Simulation summary

Compound & Space group & Case & measured & Functional & Remark & Result \\
\hline
Ta$_3$Nb$_2$V$_2$N$_7$ & P3m1, #156 & $\mathrm{Bi_{Ta}}$ (site 3 of 3), 8.33% Bi substitution & - & r2SCAN meta-GGA & - & lattice parameter a 2.907 Å; lattice constant c 19.81 Å; average distance from the dopant site to its 6 nearest neighbors 2.389 Å; relative variation of the volume per atom 1.397 % \\
NiAs-type SnCu & - & $\mathrm{Pt_{Sn}}$, 1/16 substitution & - & r2SCAN meta-GGA & - & lattice parameter a 4.109 Å; lattice constant c 5.011 Å; average distance from the dopant site to its 6 nearest neighbors 2.633 Å; relative variation of the volume per atom -1.399 % \\
La3Co2Ni4 & C2/m & - & - & r2SCAN meta-GGA & - & lattice parameter a 10.77 Å; lattice parameter b 3.972 Å; lattice constant c 8.029 Å; mass density 7.524 g/cm3; ⟨d$_{NN}$⟩ 2.540 Å; conventional unit-cell parameter β 98.66 ° \\
Bi$_3$Te$_2$Se$_2$ & C2/m, #12 & - & - & r2SCAN meta-GGA & - & lattice parameter a 14.39 Å; lattice parameter b 4.346 Å; lattice constant c 7.610 Å; mass density 7.279 g/cm3; ⟨d$_{NN}$⟩ 2.963 Å; conventional unit-cell parameter β 94.65 ° \\
CdGePAs & C2, #5 & - & - & r2SCAN meta-GGA & - & lattice parameter a 8.292 Å; lattice parameter b 11.07 Å; lattice constant c 5.822 Å \\
LuAlO$_3$ perovskite & - & - & a = 5.332 Å (on the paper's own axes), density 8.34 g/cm³ (perovskite, single crystal) & r2SCAN meta-GGA & - & lattice parameter a 5.331 Å; lattice parameter b 7.310 Å; lattice constant c 5.104 Å; mass density 8.346 g/cm3; ⟨d$_{NN}$⟩ 1.960 Å; shortest interatomic contact 1.896 Å \\
Ca$_2$Pt$_4$ZnSi$_3$ & P$\bar{4}$m2, #115 & - & - & r2SCAN meta-GGA & - & lattice parameter a 4.199 Å; lattice constant c 9.989 Å \\
CdHgZnS$_3$ & Pmm2, #25 & - & - & r2SCAN meta-GGA & - & lattice parameter a 4.022 Å; lattice parameter b 12.15 Å; lattice constant c 5.759 Å \\
trirutile Ta$_2$VO$_6$ & - & $\mathrm{Sb_{V}}$, 1/4 substitution & - & r2SCAN meta-GGA & not the ground state & lattice parameter a 4.799 Å; lattice constant c 9.270 Å; average distance from the dopant site to its 6 nearest neighbors 2.226 Å; relative variation of the volume per atom 2.912 % \\
Fe3Al2Si & P-3m1 & Ru substituting for Fe (8-fold site), 1 in 27 & - & DFT (PBEsol) & - & lattice parameter a 3.963 Å; lattice constant c 4.868 Å; average distance from the dopant site to its 8 nearest neighbors 2.468 Å; relative variation of the volume per atom 0.729 % \\
Cs$_3$Ag$_3$P$_2$ & R$\bar{3}$m, #166 & $\mathrm{Cd_{Ag}}$, 1/12 substitution & - & r2SCAN meta-GGA & - & lattice parameter a 6.406 Å; lattice constant c 21.73 Å; average distance from the dopant site to its 2 nearest neighbors 2.460 Å; relative variation of the volume per atom 0.189 % \\
La$_8$PdSn$_2$ & C2/m, #12 & - & - & DFT (PBEsol) & - & lattice parameter a 19.23 Å; lattice parameter b 5.404 Å; lattice constant c 6.868 Å; mass density 7.240 g/cm3; ⟨d$_{NN}$⟩ 3.105 Å; conventional unit-cell parameter β 110.7 ° \\